First-principles data

At the WC level, ordered Hf0.5Ti0.5Au (P4mm) shows a volume per atom of 17.7 Å^3/atom. At the PBEsol level, orthorhombic LaInO3 shows a volume per atom of 13.9 Å^3/atom. As measured, it has a volume of 13.97 Å³/atom (295 K, diffraction). At the LDA level, the magnesium copper nitride MgCuN (P4_2/mmc) shows a volume per atom of 11.8 Å^3/atom. According to r²SCAN+rVV10, MnFe5 (F-43m) (at 5 GPa) has a volume per atom of 11.8 Å^3/atom. According to PET-OMat-S (machine-learned potential), the Nb-Pd-Pt compound NbPdPt (I4mm) has a volume per atom of 16.4 Å^3/atom. At the PBEsol level, InB4N3As2 (R3m) shows a volume per atom of 10.8 Å^3/atom. At the r²SCAN level, the Ti-Mn-Tl-In compound Ti6Mn3TlIn2 (Cmmm) shows a volume per atom of 16.0 Å^3/atom. According to MACE-MPA-0 (machine-learned potential), the Zr-Au-Ga compound Zr4AuGa (I422) has a volume per atom of 20.9 Å^3/atom. At the Stillinger-Weber (force field) level, Cd7S4Te3 (Imm2) shows a volume per atom of 28.5 Å^3/atom. According to SevenNet-0 (machine-learned potential), the Ta-Pd compound Ta5Pd2 (I4/mmm) has a volume per atom of 17.4 Å^3/atom. According to r²SCAN, CsGaGeSeS3 (P1) has a volume per atom of 29.9 Å^3/atom. According to MS-PBEl, TaMoVCrC2 (P4mm) (+1% uniaxial strain along [110]) has a volume per atom of 11.5 Å^3/atom. According to PBEsol, MgS (F-43m) has a volume per atom of 22.5 Å^3/atom. Experimentally, MgS (Fm-3m) has a volume of 17.61 Å³/atom (diffraction). At the HSE06 level, the Ba-La compound BaLa (Cmmm) shows a volume per atom of 48.9 Å^3/atom. At the r²SCAN+D4+SOC level, GaAl3P2Sb2 (P-4m2) shows a volume per atom of 24.3 Å^3/atom. At the HSE06 level, Zr2Si2TeSe (P4mm) (+1% biaxial strain in the (110) plane) shows a volume per atom of 20.7 Å^3/atom. At the HSE06 level, K2CaCdBiSb (I2_12_12_1) shows a volume per atom of 35.9 Å^3/atom. At the HISS level, Ti2SiGeO8 (I-4m2) shows a volume per atom of 9.8 Å^3/atom. At the N12 level, InPO4 (I-4) shows a volume per atom of 18.4 Å^3/atom. As measured, InPO4 (Cmcm) has a volume of 11.75 Å³/atom (diffraction). At the r²SCAN level, Rb2HfCl2I4 (C2/m) shows a volume per atom of 38.6 Å^3/atom. At the r²SCAN level, the potassium calcium bromide K2CaBr4 (C2/m) shows a volume per atom of 33.8 Å^3/atom. According to OFR2, the barium tantalum oxide Ba2TaO4 (I4/mmm) (at 6 GPa) has a volume per atom of 15.1 Å^3/atom. According to HSE06, the Sr-Ag-Ga-Sn compound SrAg2GaSn (Imm2) has a volume per atom of 23.9 Å^3/atom. According to LDA, In4AsPSb2 (I-4) (+2% uniaxial strain along [001]) has a volume per atom of 29.8 Å^3/atom.